scandium indium nitride (ScInN2) (#156) by r2SCAN => computed electronic band gap 1.5 eV
Ag5Al2 intermetallic (#2), indium-on-aluminum substitution, 1 in 8 by WC => DOS near EF (about ±0.4 eV) 0.276 states/eV per atom
silver nickel telluride (AgNi5Te8) (#119), neutral vacant nickel site (6-fold site), 28-atom cell, from the pure elements by MACE-MPA-0 (machine-learned potential) => energy of formation 1.3 eV
zincblende AlSb by HSE06 => computed maximum gap around the Fermi energy 1.841 eV, computed energy gap between occupied and unoccupied states 1.841 eV; vs measured: band gap 1.6 eV (sphalerite, 298 K)
titanium nitride (TiN) (#221) by PBEsol => computed electronic band gap 0.0 eV; vs measured: TiN (phase not stated): band gap 0 eV (metallic, no gap)
zirconium sulfide (ZrS), film with its surfaces parallel to the (100) planes, about 9 Å thick, with Te for the outermost S by PBEsol => E_vac − EF 4.0 eV
MnGeO3 (#15), (001) face, 10.3 Å film by HISS (remark: not the ground state) => magnetic moment per atom 1.0 Bohr magnetons per atom
ErCu2In (Fm-3m) by MACE-MPA-0 (machine-learned potential) => volume per atom 18 Å³ per atom; vs measured: volume 17.58 Å³/atom (diffraction)
tetragonal HfSrO3 (#140), hydrogen-on-oxygen substitution (6-fold site), 1 in 18 by r2SCAN => energy of substitution 6.8 eV
Rh2Al3 intermetallic (#164), neutral vacant aluminum site (6-fold site), 30-atom cell, Al-rich by HSE06 (remark: doubtful: it includes the strain energy of another functional's geometry) => energy of formation 3.3 eV
Ni2ZnSnPb3 intermetallic (#8) by LDA => computed electronic band gap 0.0 eV
Ti2Ir3Sn2 intermetallic (#160), (11-20) face, 4.4 Å film by PBEsol => DOS near EF (about ±0.2 eV) 0.867 states/eV per atom